La6Sb5S (C2/m) was studied in r²SCAN+rVV10, where its elastic constant (C11) equals 105 GPa, its elastic constant (C12) equals 31.7 GPa, its elastic constant (C13) equals 45.2 GPa, its elastic constant (C22) equals 105 GPa, its elastic constant (C23) equals 45.3 GPa and its elastic constant (C33) equals 91.0 GPa.

Ga2TiO5 (Cmcm) was studied in r2SCAN, where its elastic constant (C44) equals 69.2 GPa, its elastic constant (C55) equals 112 GPa and its elastic constant (C66) equals 57.0 GPa.

Within r2SCAN, SrHfGeO5 (C2/c) is found to have an elastic constant (C11) of 169 GPa, an elastic constant (C12) of 67.6 GPa, an elastic constant (C13) of 56.8 GPa, an elastic constant (C22) of 272 GPa, an elastic constant (C23) of 82.5 GPa and an elastic constant (C33) of 199 GPa.

Within r²SCAN+rVV10, Ti2TaS6 (P-31m) is found to have an elastic constant (C11) of 169 GPa, an elastic constant (C12) of 32.7 GPa, an elastic constant (C13) of 9.8 GPa, an elastic constant (C33) of 46.4 GPa, an elastic constant (C44) of 14.4 GPa and an elastic constant (C15) of 4.4 GPa.

La4CoSi (P-1) was studied in r2SCAN, where its elastic constant (C11) equals 45.9 GPa, its elastic constant (C12) equals 28.6 GPa, its elastic constant (C13) equals 30.5 GPa, its elastic constant (C22) equals 79.8 GPa, its elastic constant (C23) equals 21.7 GPa and its elastic constant (C33) equals 53.8 GPa.

Within r2SCAN, Ta5Cu4Ge4 (I4/m) is found to have an elastic constant (C16) of 2.3 GPa.

Within r²SCAN+rVV10, CrAsS3 (Pnma) is found to have an elastic constant (C11) of 50.8 GPa, an elastic constant (C12) of 31.2 GPa, an elastic constant (C13) of 22.1 GPa, an elastic constant (C22) of 137 GPa, an elastic constant (C23) of 23.5 GPa and an elastic constant (C33) of 37.8 GPa.

C13H13AgN4O3S (P-1) was studied in r²SCAN+rVV10, where its elastic constant (C11) equals 20.2 GPa, its elastic constant (C12) equals 14.5 GPa, its elastic constant (C13) equals 18.7 GPa, its elastic constant (C22) equals 26.2 GPa, its elastic constant (C23) equals 16.7 GPa and its elastic constant (C33) equals 30.6 GPa.

Within r2SCAN, Y2Cu4Ga3Sn (P-4m2) is found to have an elastic constant (C11) of 166 GPa, an elastic constant (C12) of 47.6 GPa, an elastic constant (C13) of 82.7 GPa, an elastic constant (C33) of 147 GPa, an elastic constant (C44) of 43.1 GPa and an elastic constant (C66) of 41.8 GPa.

Ca3La3(BO3)5 (P6_3mc) was studied in r2SCAN, where its elastic constant (C11) equals 221 GPa, its elastic constant (C12) equals 88.3 GPa, its elastic constant (C13) equals 70.8 GPa, its elastic constant (C33) equals 192 GPa and its elastic constant (C44) equals 52.7 GPa.

TiCu3Zn9 (C2/m) was studied in r2SCAN, where its elastic constant (C44) equals 85.7 GPa, its elastic constant (C55) equals 53.6 GPa, its elastic constant (C66) equals 54.5 GPa, its elastic constant (C15) equals -3.5 GPa, its elastic constant (C25) equals 0.3 GPa and its elastic constant (C35) equals 0.2 GPa.

In the lab, Li3N (P6/mmm) shows a C11 of 114 GPa (acoustic slopes of measured phonon dispersion curves), a C12 of 38 GPa (acoustic slopes of measured phonon dispersion curves), a C33 of 118 GPa (acoustic slopes of measured phonon dispersion curves) and a C44 of 17 GPa (acoustic slopes of measured phonon dispersion curves). α-Li3N was studied in r2SCAN, where its elastic constant (C11) equals 133 GPa, its elastic constant (C12) equals 30.8 GPa, its elastic constant (C13) equals 6.8 GPa, its elastic constant (C33) equals 152 GPa and its elastic constant (C44) equals 18.2 GPa.